Computed values

With Stillinger-Weber (force field), we obtain for zincblende mercury telluride (+1.2% biaxial strain parallel to (001)) (remark: without LO-TO splitting) a maximum zone-center phonon frequency (no LO-TO splitting) of 170 cm-1. As measured, HgTe (zinc blende, F-43m) has a highest zone-centre phonon of 116 cm⁻¹ (film, 1.5 K, resonant Raman scattering).
With v2-sregTM, we obtain for SnMgSeO₆ [P312] (remark: doubtful) a direction-averaged hole mass mh (harmonic mean) of 3.876 mₑ.
Calculations on As₄SiS₈ [F4̄3m] (P = 0.5 GPa) with DFT (r2SCAN) yield a calculated band-gap energy of 1.18 eV.
With DFT (r2SCAN), we obtain for Ga₂Cu₂SeTe₃ [C2] (-1.2% biaxial strain parallel to (001)) (remark: without LO-TO splitting) a maximum zone-center phonon frequency (no LO-TO splitting) of 228 cm-1.
With hybrid DFT (HSE06), we obtain for Sn₂Mg₂P₃As [C2] a shortest center-to-vertex distance in the As coordination polyhedron of 2.597 angstrom and a d_max from As to its first coordination shell of 2.618 angstrom.
With PET-OMAD-S (machine-learned potential), we obtain for Mo₆NbTi [Amm2] a formation energy from the elements of -0.10 eV atom⁻¹.
With r²SCAN+rVV10, we obtain for Ti₅Rh₄Ru [P4/mmm] a formation energy from the elements of -0.79 eV atom⁻¹.
With SOGGA, we obtain for RbCs₂AsF₆ [Fm3̄m] a formation energy from the elements of -2.51 eV atom⁻¹.
With hybrid DFT (HSE06), we obtain for Tl₃Sr₂BaS₃Cl₃ [Cm] (+1% biaxial strain parallel to (001)) a calculated Eg^dir of 3.375 eV.
Calculations on GaIn₃N₄ [P4̄3m] with DFT-PBEsol yield an isotropic aggregate VP of 5.800 km s⁻¹, a transverse elastic wave velocity in the polycrystal of 3.025 km s⁻¹ and a Debye temperature from elastic constants of 414.4 K.
With DFT-PBEsol, we obtain for LiPdP [F-43m] (remark: without LO-TO splitting) a maximum zone-center phonon frequency (no LO-TO splitting) of 427 cm-1.
With HSE06+D3(BJ), we obtain for WTiS₂Te₂ [P3m1] a lowest ω_opt(Γ) (< 0 if imaginary) of 34.50 cm-1.